DFT results

At the PBE+D3(BJ) level, a nanosheet of WSeTe (bilayer, one layer rotated by 180°, Te at the hollow site) (remark: doubtful) shows an electron affinity of 4.34 eV.
At the PBEsol level, YNiCo in Imma, orthorhombic shows a ΔH$_{f}$ of -0.30 eV per atom.
According to LDA, a nanosheet of GeSb$_{2}$S$_{4}$ (bilayer, 180° twist, S on top of Sb) (remark: doubtful) has a work function φ of 5.01 eV.
According to PBE+D3(BJ), a nanosheet of PtSSe (bilayer, 180° twist, Se on top of Pt) (remark: doubtful) has an electron affinity of 5.40 eV.
At the PBE level, ZrHfO$_{4}$ in Cmmm, orthorhombic (remark: doubtful) shows a m$_{e}$* of 0.89 m_e.
At the r²SCAN level, BaSrPt$_{2}$As$_{2}$ in P$\bar{3}$m1, trigonal (superlattice with 1/1 periodicity) shows a calculated E$_{gap}$ of 0.00 eV.
At the PBEsol level, orthorhombic perovskite BaTiO$_{3}$ shows an a-axis lattice constant of 3.964 Å, a unit-cell parameter b of 5.670 Å, a c-axis lattice parameter of 5.688 Å, a crystallographic density D$_{x}$ of 6.058 g/cm3, an average nearest-neighbor distance ⟨d$_{NN}$⟩ of 2.076 Å and an average bond length from Ba to its 12 closest atoms of 2.829 Å. In the lab, it shows a = 3.99, b = 5.669, c = 5.682 Å (diffraction, on the paper's own axes). In the lab, BaTiO3 (P4mm) shows a density of 6.02 g/cm³ (300 K).
At the r²SCAN+D3(BJ) level, a nanosheet of GaCBr (two monolayers in the same orientation, bromine above bromine) shows a work function φ of 5.67 eV.
According to PBE, Ag2AlInTe4 in P2221 (2 + 2 superlattice) (remark: doubtful: it includes the strain energy of another functional's geometry) has a ΔH$_{f}$ of -0.31 eV per atom.
At the r²SCAN level, NaBiTeSe in P3m1, trigonal (superlattice with 1/1 periodicity) shows a mean atomic volume of 36.9 Å3/atom.
According to WC, Ga$_{2}$Al$_{2}$Se$_{3}$S$_{3}$ in P1, triclinic (superlattice with 1/1 periodicity) (remark: doubtful) has a directionally averaged hole effective mass (harmonic mean) of 0.766 m_e.
At the PBEsol level, CoIr in P$\bar{6}$m2, hexagonal (superlattice with 1/1 periodicity) (remark: not the ground state) shows a crystallographic density D$_{x}$ of 16.72 g/cm3, an average nearest-neighbor distance ⟨d$_{NN}$⟩ of 2.561 Å, an a-axis lattice constant of 2.648 Å, a c-axis lattice parameter of 4.108 Å, an average bond length from Co to its 12 closest atoms of 2.604 Å and an average bond length from Ir to its 12 closest atoms of 2.604 Å.
According to PBE, MoWRu4Co2 in P-6m2 (1 + 1 superlattice) has a total magnetic moment per atom of 0.38 μB per atom.
According to PBEsol, GaAlAsP in Pmm2, orthorhombic (superlattice with 3/3 periodicity) has a mean atomic volume of 21.5 Å3/atom.
At the HSE06 level, a nanosheet of ZrS$_{2}$ (bilayer, 0° twist, S over deeper-lying S) shows a calculated E$_{gap}$ of 1.80 eV.
At the PBE+D3(BJ) level, a sheet of Hf2N2IBr (two layers, turned 180°, I over N) (remark: doubtful) shows an electron affinity of 4.73 eV.